Computed values

[r2SCAN] cubic NaMgF₃ (#221): volume = 12 Å³/atom [lab value: NaMgF3 (Pnma): volume = 11.16 Å³/atom (75 K, diffraction)]
[r2SCAN] Ta3W5Mo4 (C2/m): volume = 16 Å³/atom
[r2SCAN+rVV10] monoclinic ordered Cd₀.₂₅Zn₀.₇₅P₂ (#5): volume = 20 Å³/atom
[r2SCAN] cubic Tb₄MgNi (#216): volume = 26 Å³/atom
[r2SCAN] Sr2PtO4 (P-62m): volume = 14 Å³/atom
[HSE06+D3] hexagonal MoTe₂ (#194): volume = 24 Å³/atom [lab value: volume = 24.96 Å³/atom (diffraction)]
[r2SCAN] Hf4GaC3 (R-3m): volume = 14 Å³/atom
[r2SCANh] rhombohedral Zn₂InGaO₅ (#160): volume = 12 Å³/atom
[r2SCAN] cubic Th₃Os₄Si₄ (#217): volume = 19 Å³/atom
[r2SCAN] tetragonal KGdHfO₄ (#113): volume = 15 Å³/atom
[r2SCAN] tetragonal PaCoC (#131): volume = 15 Å³/atom
[r2SCAN] triclinic CsHg₄In₂Ga₃Se₆S₆ (#1): volume = 27 Å³/atom